Simulation summary

CaCuO2 [P4/mmm] (+2% uniaxial strain along [100], other dimensions held) was studied in PBEsol, where its mean density of states in a window of roughly ±0.2 eV centred on EF equals 0.181 states/eV per atom, its average band velocity magnitude at EF equals 6.563 10⁵ m/s, its energy difference ΔE with respect to the unstrained lattice equals 4.411 meV atom⁻¹ and its longitudinal stress in uniaxial tension (+) or compression (−) equals 5.945 GPa.
the Ca-La-Y compound Ca₂LaY [P4mm] was studied in PBEsol, where its ρ0λ averaged over transport directions equals 20.35 10⁻¹⁶ Ω m², its basal-plane ρλ equals 20.35 10⁻¹⁶ Ω m², its c-axis resistivity–mean free path product equals 20.35 10⁻¹⁶ Ω m², its Hill-averaged Poisson ratio equals 0.271, its longitudinal wave speed cL in a polycrystal equals 3.471 km/s and its polycrystalline transverse sound velocity equals 1.946 km/s.
Hg₂MgSeTe₂ [Cm] was studied in HSEsol, where its calculated smallest valence-to-conduction band gap at the same k-point equals 0.721 eV.
the Mn-Rh-Bi compound MnRhBi [F4̄3m] was studied in r2SCAN, where its mean density of states in a window of roughly ±0.4 eV centred on EF equals 0.637 states/eV per atom, its DOS spin polarization near EF equals 0.52 %, its ω_max(Γ) of the simulation cell equals 178.6 1/cm and its largest local spin magnetic moment μ_spin equals 4.152 μ_B.
cesium zinc arsenide (CsZnAs) [P6₃/mmc] was studied in vdW-DF-cx, where its hole conductivity effective mass (directional harmonic mean) equals 0.088 m_0, its Hill shear modulus equals 23.31 GPa, its aggregate Young's modulus Y (VRH) equals 57.04 GPa, its elastic modulus C11 equals 82.73 GPa and its elastic modulus C12 equals 26.12 GPa.
In₂Ga₄AlAsSb₆ [Cm] was studied in PBEsol, where its heat of formation equals -0.12 eV/atom.
Within r2SCAN, MgZn3Se4 [P3m1] is found to have a hole conductivity effective mass (directional harmonic mean) of 0.377 m_0.
La2AsTe [R3m] was studied in r2SCAN, where its phonon-limited basal-plane resistivity at 300 K equals 50.39 μΩ-cm, its phonon-limited electrical resistivity ρc at 300 K equals 257.1 μΩ-cm, its λep equals 0.368 and its electronic mean free path at T = 300 K equals 4.158 nm.
Within OFR2, Al₂SnGeSe₃S [Cm] is found to have a volume of 23.4 Å³/atom.
Within PET-MAD-S 1.6 (machine-learned potential), Sr₅S₄Te [I4/m] is found to have a bulk modulus B of 48 GPa.
the Ti-Ag-Cu-Al compound Ti₂AgCuAl₂ [P6̄m2] was studied in TM, where its mean density of states in a window of roughly ±0.2 eV centred on EF equals 0.954 states/eV per atom.
Within r2SCAN, lithium hydride [R3m] (remark: without LO-TO splitting) is found to have an ω_max(Γ) of 1160 1/cm. As measured, LiH (Fm-3m) has a highest zone-centre phonon of 592 cm⁻¹ (zone-centre TO phonon).
Within r2SCAN, potassium calcium phosphide (KCaP) [P4/nmm] is found to have a lattice parameter along the a axis of 5.018 angstrom, a lattice constant c of 7.479 angstrom, a density of 1.942 g cm⁻³ and a mean distance to the closest neighbouring atom of 2.998 angstrom.
Within HSE06, copper chromium gallium oxide (Cu₂CrGaO₄) [C2/m] is found to have a calculated bandgap of 2.93 eV. In experiments on CuGa0.5Cr0.5O2 (alloy, rhombohedral delafossite, R-3m), the band gap is 2.79 eV (film, 300 K, UV-Vis transmittance).
NbSi4C5 [Imm2] was studied in LDA, where its mean density of states in a window of roughly ±0.2 eV centred on EF equals 0.214 states/eV per atom.
Within rigid-ion Morse (force field), magnesium zinc oxide (Mg₃Zn₂O₅) [C2/m] (under biaxial strain of +0.75% in the (010) plane) is found to have a volume of 9.4 Å³/atom.